First-principles data

1. Au1 Pt3 in P-6m2: DFT-PBEsol resistivity from phonons at 300 K (in the basal plane) 12.41 μΩ cm, resistivity from phonons at 300 K (along c) 27.89 μΩ cm, electron-phonon coupling constant λ 0.491, electrons' mean free path at 300 K 4.972 nm
2. Pt3 Zn1 in P-6m2: DFT-r2SCAN resistivity from phonons at 300 K (in the basal plane) 8.425 μΩ cm, resistivity from phonons at 300 K (along c) 13.53 μΩ cm, electron-phonon coupling constant λ 0.401, electrons' mean free path at 300 K 8.674 nm
3. Au1 Rh3 in P-6m2: DFT-r2SCAN resistivity from phonons at 300 K (in the basal plane) 23.17 μΩ cm, resistivity from phonons at 300 K (along c) 28.55 μΩ cm, electron-phonon coupling constant λ 0.702, electrons' mean free path at 300 K 2.600 nm
4. C4 Mo1 Si2 V1 in P3m1: DFT-PBEsol (remark: doubtful) resistivity from phonons at 300 K (in the basal plane) 300.9 μΩ cm, resistivity from phonons at 300 K (along c) 220.4 μΩ cm, electron-phonon coupling constant λ 1.978, electrons' mean free path at 300 K 0.837 nm
5. BaLaAu2As2 in P-3m1, on the lattice of BaLaNi2As2: DFT-PBEsol resistivity from phonons at 300 K (in the basal plane) 62.53 μΩ cm, resistivity from phonons at 300 K (along c) 440.1 μΩ cm, electron-phonon coupling constant λ 0.488, electrons' mean free path at 300 K 3.677 nm
6. In1 Mg1 Zr2 in P4/mmm, constrained to the Zr2InAl lattice: DFT-PBEsol resistivity from phonons at 300 K (in the basal plane) 22.69 μΩ cm, resistivity from phonons at 300 K (along c) 73.90 μΩ cm, electron-phonon coupling constant λ 0.488, electrons' mean free path at 300 K 4.641 nm
7. Hf1 Sc3 Zn4 in P4/mmm: DFT-r2SCAN resistivity from phonons at 300 K (in the basal plane) 29.30 μΩ cm, resistivity from phonons at 300 K (along c) 56.24 μΩ cm, electron-phonon coupling constant λ 0.290, electrons' mean free path at 300 K 4.697 nm
8. TaMoC2 in R3m: DFT-r2SCAN resistivity from phonons at 300 K (in the basal plane) 31.12 μΩ cm, resistivity from phonons at 300 K (along c) 20.11 μΩ cm, electron-phonon coupling constant λ 0.663, electrons' mean free path at 300 K 4.380 nm
9. Ca1 Sc1 Se1 Te1 in R3m, constrained to the CaYTeSe lattice: DFT-PBEsol resistivity from phonons at 300 K (in the basal plane) 46.05 μΩ cm, resistivity from phonons at 300 K (along c) 76.18 μΩ cm, electron-phonon coupling constant λ 0.426, electrons' mean free path at 300 K 4.004 nm
10. C1 Hf1 S1 Zr1 in P-6m2: DFT-r2SCAN resistivity from phonons at 300 K (in the basal plane) 12.72 μΩ cm, resistivity from phonons at 300 K (along c) 30.32 μΩ cm, electron-phonon coupling constant λ 0.158, electrons' mean free path at 300 K 20.19 nm
11. zirconium disilicide in P6422, constrained to the TaSi2 lattice: DFT-r2SCAN resistivity from phonons at 300 K (in the basal plane) 20.18 μΩ cm, resistivity from phonons at 300 K (along c) 33.72 μΩ cm, electron-phonon coupling constant λ 0.567, electrons' mean free path at 300 K 5.948 nm [expt.: unstrained ZrSi2 (Cmcm): resistivity = 35 μΩ cm (295 K), resistivity = 35 μΩ cm]
12. Ga1 Hf3 Zn2 in P4/mmm: DFT-r2SCAN resistivity from phonons at 300 K (in the basal plane) 25.80 μΩ cm, resistivity from phonons at 300 K (along c) 78.56 μΩ cm, electron-phonon coupling constant λ 0.340, electrons' mean free path at 300 K 6.198 nm
13. Ca3PdAg2 in P4/mmm: DFT-r2SCAN resistivity from phonons at 300 K (in the basal plane) 12.06 μΩ cm, resistivity from phonons at 300 K (along c) 13.34 μΩ cm, electron-phonon coupling constant λ 0.327, electrons' mean free path at 300 K 11.24 nm
14. Hf4InB2P in P-6m2, on the lattice of Nb4InB2P: DFT-PBEsol resistivity from phonons at 300 K (in the basal plane) 19.53 μΩ cm, resistivity from phonons at 300 K (along c) 184.5 μΩ cm, electron-phonon coupling constant λ 0.416, electrons' mean free path at 300 K 6.822 nm
15. Ge1 Ni3 Si2 Ti3 in P-62m, constrained to the Ti3Pd3GeSi2 lattice: DFT-PBEsol (remark: doubtful) resistivity from phonons at 300 K (in the basal plane) 261.0 μΩ cm, resistivity from phonons at 300 K (along c) 121.9 μΩ cm, electron-phonon coupling constant λ 0.510, electrons' mean free path at 300 K 1.732 nm
16. Hf2 N5 Nb2 V1 in P3m1: DFT-r2SCAN resistivity from phonons at 300 K (in the basal plane) 32.01 μΩ cm, resistivity from phonons at 300 K (along c) 318.8 μΩ cm, electron-phonon coupling constant λ 0.442, electrons' mean free path at 300 K 5.626 nm
17. K1 Sr3 Zn2 in P4mm: DFT-r2SCAN resistivity from phonons at 300 K (in the basal plane) 44.53 μΩ cm, resistivity from phonons at 300 K (along c) 54.98 μΩ cm, electron-phonon coupling constant λ 0.433, electrons' mean free path at 300 K 5.272 nm
18. YCuSn in P4/nmm: DFT-r2SCAN resistivity from phonons at 300 K (in the basal plane) 26.80 μΩ cm, resistivity from phonons at 300 K (along c) 40.05 μΩ cm, electron-phonon coupling constant λ 0.239, electrons' mean free path at 300 K 9.778 nm
19. LaPdGaSn in R3m, on the lattice of LaPdGaAl: DFT-r2SCAN resistivity from phonons at 300 K (in the basal plane) 23.76 μΩ cm, resistivity from phonons at 300 K (along c) 43.38 μΩ cm, electron-phonon coupling constant λ 0.446, electrons' mean free path at 300 K 5.932 nm
20. Al3 Ni1 Rh2 in P4/mmm: DFT-r2SCAN resistivity from phonons at 300 K (in the basal plane) 9.052 μΩ cm, resistivity from phonons at 300 K (along c) 12.07 μΩ cm, electron-phonon coupling constant λ 0.332, electrons' mean free path at 300 K 24.20 nm
21. Al4 Cu1 Si1 in R-3m, constrained to the PtAl4Si lattice: DFT-PBEsol resistivity from phonons at 300 K (in the basal plane) 11.96 μΩ cm, resistivity from phonons at 300 K (along c) 21.89 μΩ cm, electron-phonon coupling constant λ 0.518, electrons' mean free path at 300 K 8.822 nm
22. Zr2WV3 in R-3m: DFT-r2SCAN (remark: doubtful) resistivity from phonons at 300 K (in the basal plane) 95.47 μΩ cm, resistivity from phonons at 300 K (along c) 80.79 μΩ cm, electron-phonon coupling constant λ 0.960, electrons' mean free path at 300 K 1.151 nm
23. Ir3 Ru1 in I4/mmm: DFT-r2SCAN resistivity from phonons at 300 K (in the basal plane) 5.771 μΩ cm, resistivity from phonons at 300 K (along c) 6.009 μΩ cm, electron-phonon coupling constant λ 0.471, electrons' mean free path at 300 K 7.385 nm
24. Cu1 Nb1 Pt1 in P-6m2: DFT-r2SCAN resistivity from phonons at 300 K (in the basal plane) 25.06 μΩ cm, resistivity from phonons at 300 K (along c) 23.78 μΩ cm, electron-phonon coupling constant λ 0.784, electrons' mean free path at 300 K 3.732 nm